DFT results

wurtzite GaAs in P63mc, +2% biaxial strain in the (10-10) plane, other dimensions held / DFT (PBEsol) / lowest optical phonon at the zone centre (negative if imaginary): 57.39 cm⁻¹
trigonal selenium in P3₂21, #154, under biaxial strain of -0.8% in the (10-10) plane / vdW-DF-cx / computed smallest direct gap: 0.452 eV; vs experiment: unstrained Se (P3221): smallest direct gap 1.95 eV (at an unstated temperature)
orthorhombic HfZrTi₂O₈ in Imm2, #44 / DFT (PBEsol) / mean electron effective mass: 1.23 m_e
orthorhombic Ge₂SSe in Amm2, #38 / rev-vdW-DF2 / computed band gap: 0.45 eV; vs experiment: Ge2SSe (alloy, Pnma): band gap 1.38 eV (polarised absorption and photoreflectance)